DFT results

Formula	Space group	System	Theory	Result	lab value
Ba2Pt3	R-3m, rhombohedral	-	DFT-PBEsol	elastic constant C33 76.75 GPa; elastic constant C44 25.41 GPa; Poisson's ratio (Hill average) 0.324; longitudinal speed of sound in a polycrystal 3.149 km/s; transverse speed of sound in a polycrystal 1.608 km/s; elastic Debye temperature 178.1 K	-
Ba2SrNAs	P4/mmm	-	DFT-PBEsol	shear modulus (Hill average) 30.07 GPa; Young's modulus (Hill average) 73.69 GPa; elastic constant C11 88.06 GPa; elastic constant C12 23.16 GPa; elastic constant C13 19.25 GPa; elastic constant C33 103.6 GPa	-
BaLa2O4	Cmcm	-	SCAN+rVV10	calculated smallest direct gap 3.142 eV	-
TiHfNi	Fmmm	on the lattice of TiTaNi	DFT-PBEsol	phonon-limited resistivity at 300 K 79.8 μΩ cm	-
Mo3N	P6322, hexagonal	-	BEEF-vdW	volume 13.4 Å³ per atom	-
zircon-type ScVO4	I41/amd	-	DFT-PBEsol	volume 11.6 Å³ per atom	volume = 11.79 Å³/atom (296 K, diffraction)
Y2CuSn	P4/mmm, tetragonal	-	DFT-r2SCAN	formation energy -0.46 eV per atom	-
Al3Ga2Sb2As3	Cm, monoclinic	+1% biaxial strain parallel to (001), zero out-of-plane strain	PET-OMAD-S (machine-learned potential)	lowest optical phonon at the zone centre (negative if imaginary) 53.25 cm⁻¹	-